Computed values

formula	space group	system	theory	result	measured
Ti₄CrMnAl₂	P4̄m2, #115	double counting: fixed, bands: pbesol, kelvin: 600	PBEsol+DMFT at 600 K with a fixed double counting, paramagnetic	computed paramagnetic-phase band gap from dynamical mean-field theory 0.0 eV; m*/m_band (DMFT) 2.05; DMFT Sommerfeld coefficient Cel/T per formula unit 65.2 mJ/(mol K²); DMFT persistent local moment 1.54 μ_B; DMFT instantaneous local magnetic moment 2.6 μ_B	-
NiSiBO4	I-4	-	r²SCAN+U	mean atomic volume 9.8 Å^3/atom	-
ZrO₂	I4/mmm, #139	-	DFT-r2SCAN	mean atomic volume 14.8 Å^3/atom	ZrO2 (P21/c): volume = 11.74 Å³/atom (diffraction)
Nb₃Pd₄C₃	I4/mmm, #139	-	DFT-r2SCAN	net magnetic moment μ 0.00 μB per atom	-
ScHfSi	Pmc2₁, #26	-	DFT-r2SCAN	net magnetic moment μ 0.00 μB per atom	-
Ta₂Ni₈Cu₂Zn₅Al₃	R3̄m, #166	-	DFT-r2SCAN	E_form -0.34 eV/atom	-
MgZn2O3	Cc	-	DFT-r2SCAN	E_form -2.04 eV/atom	-
Cs5InTe4	P-42m	-	r²SCAN+rVV10	computed VBM–CBM gap 0.95 eV	-
Zn₃AsON₃	Cm, #8	-	DFT-HSE06	computed VBM–CBM gap 2.44 eV	-
NiO₂	Pnnm, #58	-	r²SCAN+U	mean atomic volume 9.2 Å^3/atom	-
MoRu7	P-6m2	-	DFT-r2SCAN	net magnetic moment μ 0.00 μB per atom	-
AlTiSe₃	Cmc2₁, #36	-	r²SCAN+rVV10	mean atomic volume 21.9 Å^3/atom	-
Bi2Ni2S5	P21/m	-	r²SCAN+rVV10	mean atomic volume 20.3 Å^3/atom	-
MnZn₂	I4/mmm, #139	(001) facet	DFT-r2SCAN	electron work function 3.93 eV	-
Au₅Ge₃F	P4/nmm, #129	-	DFT-r2SCAN	mass density 11.60 g/cc; energy above the convex hull of competing phases 176 meV/atom; cohesive energy Ec 3.48 eV/atom; total DOS at the Fermi energy 0.37 per eV per atom	-
Fe2Ga2Ge3	I4/mmm	-	DFT-r2SCAN	maximum local moment m_max 2.00 μ_B; magnetization 0.00 T; absolute spin polarisation at the Fermi level 0.00 %; energy gain of the FM state over the most stable alternative spin configuration -119 meV per magnetic atom	-
MnFe₃N₄	P4̄3m, #215	-	DFT-r2SCAN	mean atomic volume 10.9 Å^3/atom	-
Ca₂Si	P6̄2m, #189	-	r²SCAN+rVV10	bulk modulus K 42 GPa	-
WN	Pnma	-	DFT-r2SCAN	mass density 16.17 g/cc; energy above the convex hull of competing phases 215 meV/atom; cohesive energy Ec 6.64 eV/atom; total DOS at the Fermi energy 0.35 per eV per atom	WN (hexagonal, P-6m2): density = 15940 kg/m³, or 15.94 g/cm³
K₂Ba₃Nb₂Re₂O₁₃	C2/m, #12	-	DFT-HSE06	computed VBM–CBM gap 1.76 eV	-
CuIn₂GeO₆	Pnma, #62	-	r²SCAN+rVV10	net magnetic moment μ 0.00 μB per atom	-
Be₄N₂Se	Fd3̄m, #227	-	DFT-r2SCAN	mass density 3.73 g/cc; energy above the convex hull of competing phases 142 meV/atom; cohesive energy Ec 4.90 eV/atom	-
Ag3(HSeO4)(SeO4)	Cc	-	DFT-r2SCAN	mass density 5.40 g/cc; energy above the convex hull of competing phases 26 meV/atom; cohesive energy Ec 3.34 eV/atom	-
MgAl₂GeN₄	Pmn2₁, #31	-	DFT-r2SCAN	mean atomic volume 11.0 Å^3/atom	-